DFT results

We ran PBEsol on AlIr₂NbCa (I4̄m2) and found that its density of states within about 0.4 eV of the Fermi energy is 0.719 states/eV per atom.
We ran PBEsol on a Sn substitutional on Zn (SnZn) in AlZnFe₂ (I4/mmm) (1 in 9) and found that its lattice constant a is 3.650 Å, its c lattice constant is 7.397 Å, its average distance from the impurity site to the 12 nearest atoms is 2.656 Å and its ΔV/V (per-atom volumes) is 1.694 %.
When CuK₂Rb₃As₂ (R3̄m) is calculated with GAM, the formation energy is -0.13 eV/atom.
We ran r²SCAN+SOC on CuBaSi (P2₁3) and found that its density of states within about 0.4 eV of the Fermi energy is 0.536 states/eV per atom.
When a (111)-oriented Ir₆Zr₂B surface (Fm3̄m) (18.6 Å film) is calculated with HSE06, the calculated energy band gap is 0.00 eV.
When a neutral Se interstitial in Hf2SnSe6 (C2/m) (27-atom cell, from the pure elements) is calculated with optB88-vdW, the energy of formation is 1.19 eV.
We ran GAM on cubic cesium sodium iron chloride and found that its highest spin moment of any atom is 3.926 Bohr magnetons. In experiments on it, the ordered moment is 3.4 μB (for Fe, 1.5 K, neutron powder diffraction).
When a (100)-oriented Sn₃AuBa surface (I4mm) (10.0 Å film) is calculated with optB86b-vdW (remark: doubtful: it includes the strain energy of another functional's geometry), the surface energy γ is 0.61 J/m².
We ran HSE06 on a Hg substitutional on Zn (HgZn) in zinc telluride (ZnTe) (P6₄22) (16.7% Hg) and found that its calculated width of the largest electronic gap close to EF is 1.248 eV and its calculated energy separation between the highest filled and lowest empty states is 1.248 eV. Experiment gives undoped ZnTe (F-43m) a band gap of 2.39 eV (2 K).
When a (112̄0)-oriented CsHSe surface (R3m) (14.0 Å film) is calculated with sX-LDA, the electron affinity (EA) is 1.86 eV.
When F substituting for N (6-fold site) in W2N3 (P63/mmc) (4.17% F) is calculated with r²SCAN+D3(BJ), the lattice constant a is 2.898 Å, the c lattice constant is 15.53 Å, the average distance from the impurity site to the 6 nearest atoms is 2.320 Å and the ΔV/V (per-atom volumes) is 1.382 %.
When Pd₄RuTi₃ (P4/mmm) is calculated with PBEsol, the bulk modulus B is 197 GPa.